First-principles data

CaZnF4 in I41/a, neutral Zn vacancy, 24-atom cell, from the pure elements
functional: PBEsol
remark: doubtful: it includes the strain energy of another functional's geometry
E_f: 8.13 eV

HfZrS2Se2, 2D slab
functional: HSE06
conduction band minimum below the vacuum level: 4.98 eV

(110) Mo surface, 19.9 Å film
functional: PBEsol
mean density of states in a window of roughly ±0.2 eV centred on EF: 0.704 states/eV per atom

W4MoN5 in Amm2, orthorhombic, Zr incorporated on the W sublattice (site 3 of 4), 12.5% Zr
functional: r2SCAN
lattice parameter a: 2.877 Å
b: 2.879 Å
cell parameter along the c axis: 24.96 Å
mean dopant-site bond length (CN = 6): 2.232 Å
relative change in volume per atom: 1.677 %

Na2Ba6BiSbO12 in R-3, rhombohedral
functional: LDA
polycrystalline longitudinal elastic wave velocity vl: 4.890 km s⁻¹
polycrystalline transverse sound velocity: 2.640 km s⁻¹
ΘD (elastic): 345.4 K

CaGa in Cmcm, orthorhombic
functional: PBEsol
lattice parameter a: 3.946 Å
b: 11.47 Å
cell parameter along the c axis: 4.383 Å
ρ_calc: 3.676 g/cm^3
nearest-neighbor distance averaged over all atoms: 2.886 Å
shortest interatomic distance: 2.684 Å
experimental value: a = 4.193, b = 11.447, c = 4.385 Å (diffraction, on the paper's own axes)

(11-20) Cd3S2Se surface in P3m1, trigonal, 6.4 Å film
functional: HSE06
calculated energy band gap: 2.59 eV

LaLuTaNbO8 in P2, monoclinic
functional: PBEsol
ρ_calc: 7.832 g/cm^3
nearest-neighbor distance averaged over all atoms: 1.983 Å
lattice parameter a: 5.163 Å
b: 5.534 Å
cell parameter along the c axis: 5.345 Å
conventional unit-cell parameter β: 96.53 °

hcp Re in P63/mmc, (11-20) surface, 5.5 Å film
functional: r2SCAN
remark: doubtful: it includes the strain energy of another functional's geometry
surface formation energy: 3.33 J m⁻²

GdN, (001) film, about 10 Å thick, with Y for the outermost Gd
functional: PBE
maximum site-projected spin moment: 6.786 μ_B

CdNiCl4 in C2/m, monoclinic, 2D slab, 2 layers
functional: rVV10
maximum site-projected spin moment: 1.475 μ_B

ScSbSeTe2 in R3m, rhombohedral, 2D slab, 2 layers
functional: PBE+D3(BJ)
remark: doubtful
work function φ: 5.61 eV

ZrTi2N3 in I4/mmm, (110) surface, 6.5 Å film
functional: r2SCAN
remark: doubtful: it includes the strain energy of another functional's geometry
surface formation energy: 1.36 J m⁻²

MgSn3O4 in Pmm2, orthorhombic, 2D slab, 1 layer
functional: LDA
remark: doubtful
VBM depth below vacuum: 5.57 eV

zinc-blende GaSb in F-43m, (110) surface, 8.6 Å film
functional: PBE0@PBE
VBM depth below vacuum: 5.14 eV
experimental value: ionisation energy = 4.79 eV (single crystal, (110) face, 1x1 surface)

(010) W3Ge2Si4 surface in Fmm2, orthorhombic, 6.9 Å film
functional: PBE
work function φ: 4.29 eV

(010) PtNiGeSi surface in P21/m, monoclinic, 7.1 Å film
functional: r²SCAN+rVV10
mean density of states in a window of roughly ±0.2 eV centred on EF: 0.509 states/eV per atom

MgZnSe2, thin film exposing the (11-20) face, about 8 Å thick ({110} on the underlying cubic axes), with O for the outermost Se
functional: HSE06+D3(BJ)-ATM
VBM depth below vacuum: 5.97 eV

Ca2HfZrS6 in Pmc21
functional: LDA
remark: doubtful: it includes the strain energy of another functional's geometry
formation energy from the elements: -1.93 eV atom⁻¹

(010) TiSi surface in Cmmm, orthorhombic, 8.2 Å film
functional: r2SCAN
nearest-neighbor distance averaged over all atoms: 2.639 Å
z_max − z_min of the slab's atomic positions: 6.189 Å
shortest interatomic distance: 2.638 Å

MnC2O6 in P21/c, monoclinic, 2D slab, 1 layer
functional: r²SCAN+rVV10
conduction band minimum below the vacuum level: 6.84 eV

KNaTe in Pnma, neutral K interstitial, 24-atom cell, from the pure elements
functional: PBE
E_f: 2.05 eV

(100) HfNi2Si2 surface in I4/mmm, tetragonal, 7.4 Å film
functional: PBEsol
nearest-neighbor distance averaged over all atoms: 2.336 Å
z_max − z_min of the slab's atomic positions: 6.014 Å
shortest interatomic distance: 2.210 Å

(110) BaPbSO6 surface in F-43m, cubic, 5.9 Å film
functional: PBE
remark: doubtful: the cells may differ in a second way, such as a distortion that only some of them made, so their differences needn't come from the stated change
mean density of states in a window of roughly ±0.2 eV centred on EF: 1.359 states/eV per atom

(100) orthorhombic Ni2Si surface, 9.8 Å film
functional: PBEsol
mean density of states in a window of roughly ±0.2 eV centred on EF: 0.480 states/eV per atom

(010) SnGe5 surface in Imm2, orthorhombic, 18.5 Å film, hydrogen-capped
functional: PBEsol
film thickness t between the outermost non-hydrogen atom centers: 16.55 Å
d_min (non-H atoms only): 2.445 Å

LiAgTa2Te6 in C2/m, monoclinic
functional: PET-OMAD-S (machine-learned potential)
volume per atom: 24.8 Å³/atom

(311) Ni surface, 9.4 Å film
functional: PBEsol
N(EF): 1.584 states/eV per atom
electron spin polarization in an energy window around EF: -80.44 %
maximum site-projected spin moment: 0.767 μ_B

CdZnTe2 in P-4m2, tetragonal, neutral vacancy on the Cd sublattice, 32-atom cell
functional: revPBE
remark: doubtful: the moment doesn't fit the electron count, so bands are partly filled on this k-mesh
net spin magnetization integrated over the cell: 0.854 μ_B
maximum site-projected spin moment: 0.119 μ_B

InGaAl2O6 in P1, triclinic
functional: r2SCAN
remark: doubtful
reciprocal of the direction-averaged inverse hole effective mass: 4.889 m₀

CoCu2 in I4/mmm, tetragonal
functional: PBE
net magnetic moment μ: 0.52 Bohr magnetons per atom

Ti3GeO8 in Imm2, orthorhombic
functional: MACE-MPA-0 (machine-learned potential)
remark: doubtful: the cell and its end members may not have kept one structure
mixing energy relative to TiO2 and GeO2 in the I4/mmm structure: 14.52 meV atom⁻¹